First-principles data

DD-RSH-CAM with spin-orbit coupling run on rubidium bisulfide in No. 129 finished: calculated band gap = 5.7 eV
DFT (r2SCAN) run on Rb2Ti6O13 in C2/m finished: calculated band gap = 3.3 eV
hybrid DFT (HSE06) run on PbInBr3 in No. 161 finished: calculated band gap = 3.1 eV
r²SCAN+rVV10 run on Li4CdAs2 in No. 25 finished: calculated band gap = 1.2 eV
DFT (r2SCAN) run on BaPd2Si2 in I4/mmm finished: calculated band gap = 0.0 eV
hybrid DFT (HSE06) run on Cs2CuScCl6 in Fm-3m finished: calculated band gap = 4.0 eV
DD-r²SCANH with spin-orbit coupling run on Ca4Hg3Zn4F18 in P-1 finished: calculated band gap = 4.5 eV
hybrid DFT (HSE06) run on OsSbAs in No. 31 finished: calculated band gap = 1.1 eV
hybrid DFT (HSE06) run on CsBiOSe in P4/nmm finished: calculated band gap = 1.4 eV
hybrid DFT (HSE06) run on PbCl2-type barium diiodide finished: calculated band gap = 4.2 eV
DFT (PBEsol) run on KPtSi in No. 62 finished: calculated band gap = 0.0 eV
DFT (r2SCAN) run on ScBr2O4(ClO2) in No. 5 finished: calculated band gap = 2.7 eV
DFT (r2SCAN) run on AgTcO3 in No. 221 finished: calculated band gap = 0.0 eV
DFT (r2SCAN) run on KIrPbH6 in P4/nmm finished: calculated band gap = 1.7 eV
DFT (r2SCAN) run on Na2Ta2O5F2 in P21 finished: calculated band gap = 3.5 eV
hybrid DFT (HSE06) run on infinite-layer SrFeO2 finished: calculated band gap = 1.7 eV
r²SCAN+rVV10 run on CaBi2O2F in P-3m1 finished: calculated band gap = 0.2 eV
hybrid DFT (HSE06) run on Bi2GeTe4 in P-3m1 finished: calculated band gap = 1.2 eV [experiment: Bi2GeTe4 (R-3m): band gap = 0.2 eV]
DD-RSH-CAM with spin-orbit coupling run on Mg3In2N4 in P-3m1 finished: calculated band gap = 1.4 eV
hybrid DFT (HSE06) run on beta-lithium metagallate finished: calculated band gap = 5.1 eV [experiment: band gap = 5.2 eV]
hybrid DFT (HSE06) run on Ca2SiI6 in No. 148 finished: calculated band gap = 3.6 eV
DFT (r2SCAN) run on Li2CaSc3Al4 in No. 123 finished: calculated band gap = 0.0 eV
DFT (PBE) run on Pd3AuH in No. 221 finished: calculated band gap = 0.0 eV
HSE06+D3 run on rock-salt tin(II) selenide in No. 225 finished: calculated band gap = 0.0 eV [experiment: SnSe (layered orthorhombic, Pnma): band gap = 0.86 eV (298 K)]